Simulation summary

We ran MEAM (force field) on dhcp Pd in P63/mmc (-0.8% uniaxial strain along [11-20]) (remark: without LO-TO splitting) and found that its highest zone-center phonon frequency is 194 cm⁻¹.
We ran hybrid DFT (HSE06) on tetragonal TiTa$_{2}$Si$_{2}$ in P4/mbm, No. 127 and found that its calculated band gap is 0.0 eV.
We ran DFT (r2SCAN) on tetragonal trilithium vanadate (Li$_{3}$VO$_{4}$) in I$\bar{4}$2m, No. 121 and found that its static dielectric constant is 6. When Li3VO4 (Pmn21) is measured, the static permittivity is 6.65 (powder, microwave dielectric measurement).
We ran DFT (r2SCAN) on Pb2SeTe in P-3m1 and found that its volume is 40 Å³ per atom.
When tetragonal Ti$_{3}$MoCuNi in I4/mmm, No. 139 is calculated with hybrid DFT (HSE06), the volume is 15 Å³ per atom.
When orthorhombic MoPtNi$_{2}$ in Pmm2, No. 25 is calculated with DFT (PBEsol), the Poisson's ratio (Hill average) is 0.352, the longitudinal speed of sound in a polycrystal is 5.342 km/s, the transverse speed of sound in a polycrystal is 2.551 km/s and the elastic Debye temperature is 366.1 K.
We ran hybrid DFT (HSE06) on Sc2HfN3 in P-3m1 and found that its density of states within about 0.2 eV of the Fermi level is 0.147 states/eV per atom.
We ran DFT (PBEsol) on tetragonal ordered Hf$_{4}$GaSi$_{0.5}$Ge$_{0.5}$ in P422, No. 89 and found that its longitudinal speed of sound in a polycrystal is 4.458 km/s, its transverse speed of sound in a polycrystal is 2.579 km/s and its elastic Debye temperature is 320.5 K.
We ran AM05 on rhombohedral Ti$_{4}$WV$_{3}$C$_{4}$ in R3m, No. 160 and found that its density of states within about 0.4 eV of the Fermi level is 0.865 states/eV per atom.
When zinc-blende CdTe in F-43m (-2% biaxial strain in the (111) plane) is calculated with CHGNet 0.3.0+D3(BJ) (machine-learned potential), the energy relative to the unstrained cell is 0.370 meV/atom and the mean in-plane stress, positive in tension is -0.044 GPa.
We ran DFT (PBEsol) on orthorhombic CdGePAs in I2$_{1}$2$_{1}$2$_{1}$, No. 24 and found that its lowest optical phonon at the zone centre (negative if imaginary) is 48.94 cm⁻¹, its mean lattice thermal conductivity at 300 K is 8.153 W/(m K) and its mean lattice thermal conductivity at 300 K with a single isotope of each element is 8.319 W/(m K).
We ran HSE06+BSE on rhombohedral thallous hexafluorophosphate (TlPF$_{6}$) in R$\bar{3}$m, No. 166 (-0.8% equibiaxial strain in (0001)) and found that its binding energy of the lowest direct exciton is 1.401 eV, its energy of the lowest bright exciton is 6.122 eV and its refractive index at 589 nm with excitons is 1.659.